DFT results

compound  space group  system  theory  result  measured
tetragonal ordered Si$_{0.5}$Ge$_{0.5}$O$_{2}$  I4$_{1}$md  -  PBEsol  density 5.275 g/cm³; mean distance to the nearest neighbour 1.789 Å; lattice constant a 6.102 Å; lattice constant c 5.570 Å; mean distance from Ge to its 6 nearest neighbours 1.878 Å; mean distance from Si to its 6 nearest neighbours 1.804 Å  -
δ-titanium(II) hydride  Fm$\bar{3}$m  (001) biaxial strain, ε = -1%  r2SCAN  density 3.849 g/cm³; mean distance to the nearest neighbour 1.912 Å; shortest distance from H to its first shell of neighbours 1.912 Å; longest distance from H to its first shell of neighbours 1.912 Å; strain normal to the (001) plane 2.770 %  unstrained TiH2 (fcc, Fm-3m): density 3.75 g/cm³
rhombohedral copper aluminium ditelluride  R$\bar{3}$m  -  PBEsol  density 5.118 g/cm³; mean distance to the nearest neighbour 2.507 Å; lattice constant a 4.076 Å; lattice constant c 23.39 Å; mean distance from the Te site to its 4 nearest neighbours 2.690 Å  CuAlTe2 (chalcopyrite, I-42d): density 5.5 g/cm³
IrSe2  P42/mnm  -  r2SCAN  density 9.309 g/cm³; mean distance to the nearest neighbour 2.462 Å; lattice constant a 5.658 Å; lattice constant c 3.902 Å; mean distance from the Se site to its 3 nearest neighbours 2.477 Å  -
cubic CuMgPdSn  F$\bar{4}$3m  -  PBEsol  density 8.063 g/cm³; mean distance to the nearest neighbour 2.756 Å; lattice constant a 6.365 Å; mean distance from the Cu site to its 8 nearest neighbours 2.756 Å  -
rhombohedral NaTiSe$_{2}$  R$\bar{3}$m  -  PBEsol  density 4.675 g/cm³; mean distance to the nearest neighbour 2.671 Å; lattice constant a 3.650 Å; lattice constant c 21.13 Å; mean distance from the Se site to its 3 nearest neighbours 2.590 Å  a = 3.695 Å
Rh3Pt  P-6m2  -  PBEsol  density 14.98 g/cm³; mean distance to the nearest neighbour 2.666 Å; lattice constant a 2.702 Å; lattice constant c 8.834 Å; mean distance from the Rh site to its 12 nearest neighbours 2.695 Å  -
orthorhombic Nb$_{3}$Ag  Cmmm  -  PBEsol  density 9.307 g/cm³; mean distance to the nearest neighbour 2.758 Å; lattice constant a 3.348 Å; lattice constant b 4.383 Å; lattice constant c 9.401 Å; mean distance from the Nb site to its first shell of neighbours 2.966 Å  -
rhombohedral In$_{2}$PN  R3m  -  PBEsol  density 5.658 g/cm³; mean distance to the nearest neighbour 2.267 Å; lattice constant a 3.819 Å; lattice constant c 19.14 Å; mean distance from the N site to its 4 nearest neighbours 2.252 Å  -
rhombohedral gallium bromide  R$\bar{3}$c  -  PBEsol  density 5.038 g/cm³; mean distance to the nearest neighbour 2.555 Å; lattice constant a 6.396 Å; lattice constant c 17.27 Å; mean distance from the Br site to its 2 nearest neighbours 2.555 Å  GaBr3 (Pbca): density 3.74 g/cm³
wurtzite cadmium monosulfide  P6$_{3}$mc  -  PBEsol  density 4.833 g/cm³; mean distance to the nearest neighbour 2.525 Å; lattice constant a 4.130 Å; lattice constant c 6.722 Å; mean distance from the Cd site to its 4 nearest neighbours 2.526 Å  density 4.82 g/cm³ (300 K), a = 4.136, c = 6.714 Å (hexagonal, 300 K)
potarite (PdHg)  P4/mmm  -  PBEsol  density 14.93 g/cm³; mean distance to the nearest neighbour 2.839 Å; lattice constant a 3.023 Å; lattice constant c 3.735 Å; mean distance from the Hg site to its 12 nearest neighbours 2.900 Å  density 15.03 g/cm³ (potarite), a = 3.026, c = 3.702 Å (AuCu type)
trigonal SbCuS$_{2}$  P3m1  -  PBEsol  density 5.179 g/cm³; mean distance to the nearest neighbour 2.377 Å; lattice constant a 3.855 Å; lattice constant c 6.214 Å; mean distance from the Sb site to its 6 nearest neighbours 2.769 Å  SbCuS2 (chalcostibite, Pnma): density 4.95 g/cm³ (natural mineral)
tetragonal ordered K$_{0.5}$Li$_{0.5}$F  P4/mmm  -  PBEsol  density 2.351 g/cm³; mean distance to the nearest neighbour 2.450 Å; mean distance from Li to its 6 nearest neighbours 2.457 Å; mean distance from K to its 6 nearest neighbours 2.457 Å  -
antiperovskite K$_{3}$IO  -  -  PBEsol  density 2.955 g/cm³; mean distance to the nearest neighbour 2.852 Å; lattice constant a 5.268 Å; mean distance from the I site to its 12 nearest neighbours 3.725 Å  a = 5.283 Å (diffraction structure determination)
cubic lanthanum dihydride  -  (001) biaxial strain, ε = -0.5%  PBEsol  density 5.367 g/cm³; mean distance to the nearest neighbour 2.419 Å; shortest distance from H to its first shell of neighbours 2.419 Å; longest distance from H to its first shell of neighbours 2.419 Å; strain normal to the (001) plane 0.575 %  unstrained LaH2 (fcc, Fm-3m): density 5.14 g/cm³
tetragonal NbGa$_{3}$  I4/mmm  -  PBEsol  density 8.128 g/cm³; mean distance to the nearest neighbour 2.668 Å; lattice constant a 3.772 Å; lattice constant c 8.673 Å; mean distance from the Ga site to its 12 nearest neighbours 2.805 Å  a = 3.79 Å (TiAl3 type (DO22))
L12 LuAl$_{3}$  -  -  PBEsol  density 5.961 g/cm³; mean distance to the nearest neighbour 2.932 Å; lattice constant a 4.146 Å; mean distance from the Al site to its 12 nearest neighbours 2.932 Å  a = 4.187 Å (powder)
trigonal BeHgS$_{2}$  P3m1  -  PBEsol  density 5.918 g/cm³; mean distance to the nearest neighbour 2.194 Å; lattice constant a 3.714 Å; lattice constant c 6.429 Å; mean distance from the Hg site to its 4 nearest neighbours 2.499 Å  -
NaPF6  Fm-3m  +4.5% biaxial strain in the (001) plane  r2SCAN  density 2.240 g/cm³; mean distance to the nearest neighbour 1.694 Å; shortest distance from F to its first shell of neighbours 1.618 Å; longest distance from F to its first shell of neighbours 1.621 Å; strain normal to the (001) plane -0.613 %  unstrained NaPF6 (cubic, Fm-3m): density 2.505 g/cm³
cubic perovskite CsHgF$_{3}$  -  -  PBEsol  density 6.754 g/cm³; mean distance to the nearest neighbour 2.479 Å; lattice constant a 4.579 Å; mean distance from the Hg site to its 6 nearest neighbours 2.290 Å  a = 4.57 Å (diffraction)
cubic LiGa  Fd$\bar{3}$m  -  PBEsol  density 4.374 g/cm³; mean distance to the nearest neighbour 2.664 Å; lattice constant a 6.152 Å; mean distance from Ga to its 8 nearest neighbours 2.664 Å  a = 6.195 Å
trigonal titanium monoaluminide  P$\bar{3}$m1  superlattice with 4/4 periodicity  PBEsol  density 3.767 g/cm³; mean distance to the nearest neighbour 2.812 Å; lattice constant a 2.881 Å; lattice constant c 18.35 Å; mean distance from Ti to its 12 nearest neighbours 2.850 Å; mean distance from Al to its 12 nearest neighbours 2.865 Å  TiAl (P4/mmm): density 3.91 g/cm³
tetragonal RbAgCl$_{2}$  P4/mmm  -  PBEsol  density 4.055 g/cm³; mean distance to the nearest neighbour 2.986 Å; mean distance from Rb to its 6 nearest neighbours 3.002 Å; mean distance from Ag to its 6 nearest neighbours 3.002 Å  -
SbAl3As4  P-43m  -  PBEsol  density 4.156 g/cm³; mean distance to the nearest neighbour 2.508 Å; lattice constant a 5.855 Å; mean distance from the Sb site to its 4 nearest neighbours 2.738 Å  -
cubic aluminium antimonide  F$\bar{4}$3m  (001) biaxial strain, ε = +1.5%  PBEsol  density 4.177 g/cm³; mean distance to the nearest neighbour 2.679 Å; shortest distance from Al to its first shell of neighbours 2.679 Å; longest distance from Al to its first shell of neighbours 2.679 Å; strain normal to the (001) plane -1.548 %  unstrained AlSb (F-43m): density 4.26 g/cm³ (300 K)
zinc-blende GaP  F-43m  +1.2% biaxial strain in the (001) plane  PBEsol  density 4.109 g/cm³; mean distance to the nearest neighbour 2.365 Å; shortest distance from Ga to its first shell of neighbours 2.365 Å; longest distance from Ga to its first shell of neighbours 2.365 Å; strain normal to the (001) plane -1.169 %  unstrained GaP (F-43m): density 4.13 g/cm³ (theoretical density)
HfTaCu2  P-6m2  -  r2SCAN  density 12.61 g/cm³; mean distance to the nearest neighbour 2.788 Å; lattice constant a 2.832 Å; lattice constant c 9.222 Å; mean distance from the Hf site to its 12 nearest neighbours 2.857 Å  -
K₂NaRhF₆  No. 225  -  PBEsol  density 3.635 g/cm³; mean distance to the nearest neighbour 2.191 Å; lattice constant a 8.346 Å; mean distance from the Rh site to its 6 nearest neighbours 1.973 Å  density 3.57 g/cm³ (elpasolite, powder), a = 8.362 Å (elpasolite, powder)
tetragonal ordered Hf$_{0.5}$Ti$_{0.25}$Zr$_{0.25}$N  I$\bar{4}$m2  -  PBEsol  density 10.35 g/cm³; mean distance to the nearest neighbour 2.213 Å; lattice constant a 4.460 Å; lattice constant c 8.902 Å; mean distance from the Zr site to its 6 nearest neighbours 2.237 Å  -
cubic beryllium tungstate  F$\bar{4}$3m  -  PBEsol  density 3.552 g/cm³; mean distance to the nearest neighbour 1.641 Å; lattice constant a 7.831 Å; mean distance from the W site to its 4 nearest neighbours 1.777 Å  -
cubic VFeP  F$\bar{4}$3m  -  PBEsol  density 6.205 g/cm³; mean distance to the nearest neighbour 2.288 Å; lattice constant a 5.283 Å; mean distance from the P site to its 4 nearest neighbours 2.288 Å  -